According to PET-OMat-S (machine-learned potential), Hg2ZnTe3 in C2 (+2% biaxial strain in the (100) plane) (remark: without LO-TO splitting) has a highest zone-center phonon of 180 cm-1.
At the PBEsol level, geikielite (MgTiO3) in R-3 (remark: without LO-TO splitting) shows a highest zone-center phonon of 702 cm-1. As measured, it has a highest zone-centre phonon of 714 cm⁻¹ (powder, 293 K, Raman spectroscopy).
At the LDA level, ordered Sn₀.₅Ge₀.₅ in P6₃mc (remark: without LO-TO splitting) shows a highest zone-center phonon of 241 cm-1.
At the GFN1-xTB (tight binding) level, WC-type VN (+3% uniaxial strain along [1-100], other dimensions held) (remark: without LO-TO splitting) shows a highest zone-center phonon of 392 cm-1.
At the PBEsol level, a 2D sheet of PbSe (+1.2% biaxial strain in its plane) (remark: without LO-TO splitting) shows a highest zone-center phonon of 175 cm-1.
At the PBEsol level, KHgAs3O6 in R3 (remark: without LO-TO splitting) shows a highest zone-center phonon of 812 cm-1.
At the MACE-MPA-0 (machine-learned potential) level, ordered Cd₀.₅Zn₀.₅Te in P-4m2 (remark: without LO-TO splitting) shows a highest zone-center phonon of 152 cm-1.
At the PBEsol level, Ag₂MgC₂O₆ in R-3 (remark: without LO-TO splitting) shows a highest zone-center phonon of 1385 cm-1.